First-principles data

## Y₅NiSe₄ (yttrium nickel selenide) (I4/m, #87)
MACE-MPA-0 (machine-learned potential) results
bulk modulus: 64 GPa

## Pd-Zn compound Pd₃Zn₈ (C2/m, #12)
PBEsol results
volume: 14 Å³ per atom

## C9H3BCl4F2N2 (P-1)
PET-OMAD-S+D3(BJ) (machine-learned potential) results
volume: 13 Å³ per atom
experimental value: volume = 13.74 Å³/atom (90 K, diffraction)

## In₇P₃As₃Sb (Imm2, #44), [100], [001] shear strain component = +2.25%
r2SCAN results
energy relative to the unstrained cell: 1.725 meV/atom
shear stress: 0.873 GPa